First-principles data

[r²SCAN] Cu2ZnGeTe4 in I-4, Mn substituting for Ge, 1 in 4: a = 6.021 Å, cell length c = 11.99 Å, mean dopant-site bond length (CN = 4) = 2.665 Å, change in average atomic volume = -0.116 %
[r²SCAN] RhIn6 in #123, Zn-for-In substitution (site 1 of 3), doped with 2.78% zinc: a = 4.559 Å, cell length c = 7.989 Å, mean dopant-site bond length (CN = 12) = 3.223 Å, change in average atomic volume = -1.042 %
[r²SCAN] PdAuAgIn2 in P3m1 (remark: doubtful: the k-mesh, or the interpolation on it, may be too coarse): a = 4.536 Å, cell length c = 5.611 Å
[r²SCAN] Ag2Al in #15: a = 8.473 Å, b-axis lattice constant = 5.016 Å, cell length c = 5.472 Å, ρ_calc = 8.163 g/cm3, mean nearest-neighbor separation = 2.792 Å, lattice angle β of the conventional cell = 121.9 deg [observed: Ag2Al (Mg type (hP2), P63/mmc): density = 8.12 g/cm³]
[r²SCAN] Sc3AsSe2 in C2/m: a = 6.699 Å, b-axis lattice constant = 11.61 Å, cell length c = 6.735 Å, ρ_calc = 4.944 g/cm3, mean nearest-neighbor separation = 2.694 Å, lattice angle β of the conventional cell = 109.4 deg
[r²SCAN] CrB-type NbB: a = 3.299 Å, b-axis lattice constant = 8.743 Å, cell length c = 3.166 Å, ρ_calc = 7.543 g/cm3, mean nearest-neighbor separation = 2.147 Å, closest atom–atom distance = 1.884 Å [observed: a = 3.297, b = 8.722, c = 3.165 Å (on the paper's own axes), density = 7.5 g/cm³ (theoretical (X-ray) density)]
[r²SCAN] Ge3Si7C2 in #156, In-for-Ge substitution (next to 1 Ge and 3 Si), site fraction 1/12: a = 3.634 Å, cell length c = 18.36 Å, mean dopant-site bond length (CN = 4) = 2.477 Å, change in average atomic volume = 0.923 %
[r²SCAN] SrAuP in #194: a = 4.344 Å, cell length c = 8.505 Å, ρ_calc = 7.542 g/cm3, mean nearest-neighbor separation = 2.768 Å, closest atom–atom distance = 2.508 Å
[GGA-PBEsol] RhNi3Pd2 in #123: a = 2.636 Å, cell length c = 10.75 Å, ρ_calc = 10.93 g/cm3, mean nearest-neighbor separation = 2.572 Å, average bond length from Ni to its 12 closest atoms = 2.603 Å
[r²SCAN] ScAgTiS4 in #74: a = 7.277 Å, b-axis lattice constant = 7.550 Å, cell length c = 10.52 Å, ρ_calc = 3.780 g/cm3, mean nearest-neighbor separation = 2.466 Å, average bond length from S to its 4 closest atoms = 2.506 Å
[GGA-PBEsol] Au7CuIn2Sb2 in #69, Zn-for-Au substitution (6-fold site), site fraction 1/14: a = 5.535 Å, b-axis lattice constant = 5.587 Å, cell length c = 33.01 Å, mean dopant-site bond length (CN = 6) = 2.753 Å, change in average atomic volume = -0.702 %
[r²SCAN] A15 V3Ir: a = 4.756 Å [observed: a = 4.786 Å (diffraction)]
[r²SCAN] B4PAs2Sb in R3m, C substituting for B (next to 4 As), 1 in 16: a = 3.424 Å, cell length c = 33.49 Å, mean dopant-site bond length (CN = 4) = 2.092 Å, change in average atomic volume = -0.581 %
[r²SCAN] Ca3Sc3ZnS8 in #166, P-for-S substitution (6-fold site), site fraction 1/16: a = 7.552 Å, cell length c = 19.24 Å, mean dopant-site bond length (CN = 6) = 2.680 Å, change in average atomic volume = 0.924 %
[r²SCAN] K2MnCl4Br2 in #139: a = 6.991 Å, cell length c = 9.973 Å
[r²SCAN] MgAl2O4 in I41/amd, Ge substituting for Mg, 1 in 4: a = 5.768 Å, cell length c = 8.179 Å, mean dopant-site bond length (CN = 4) = 2.076 Å, change in average atomic volume = 3.245 %
[r²SCAN] Pt2Al3 in #164, In-for-Pt substitution, doped with 5.56% indium: a = 4.244 Å, cell length c = 5.188 Å, mean dopant-site bond length (CN = 11) = 2.835 Å, change in average atomic volume = 1.539 %
[GGA-PBEsol] Zr2PdS4 in #141, B-for-S substitution, site fraction 1/16: a = 7.348 Å, cell length c = 10.30 Å, mean dopant-site bond length (CN = 4) = 2.275 Å, change in average atomic volume = -1.670 %
[r²SCAN] Mg2MnIr5B2 in #127, Cu-for-Ir substitution (4-fold site), site fraction 1/20 (remark: not the ground state): a = 9.400 Å, cell length c = 2.928 Å, mean dopant-site bond length (CN = 4) = 2.260 Å, change in average atomic volume = -0.038 %
[r²SCAN] SnGeSi10 in #25, Pb-for-Si substitution (site 8 of 10), site fraction 1/20: a = 3.968 Å, b-axis lattice constant = 3.942 Å, cell length c = 16.90 Å, mean dopant-site bond length (CN = 4) = 2.681 Å, change in average atomic volume = 2.913 %
[r²SCAN] perovskite Ti3AlC, Ta-for-Ti substitution, site fraction 1/24: a = 4.171 Å, mean dopant-site bond length (CN = 2) = 2.140 Å, change in average atomic volume = 0.285 %
[GGA-PBEsol] tetragonal spinel ZnV2O4, Ru-for-vanadium substitution, site fraction 1/8: a = 5.857 Å, cell length c = 8.371 Å, mean dopant-site bond length (CN = 6) = 2.069 Å, change in average atomic volume = 0.500 %
[r²SCAN] CaLa2Ni4Ga2 in #12, Cu-for-Ni substitution (4-fold site), site fraction 1/12: a = 10.31 Å, b-axis lattice constant = 4.195 Å, cell length c = 8.179 Å, mean dopant-site bond length (CN = 4) = 2.585 Å, change in average atomic volume = 0.604 %
[GGA-PBEsol] InGa5P2As4 in #25: a = 3.993 Å, b-axis lattice constant = 3.993 Å, cell length c = 17.02 Å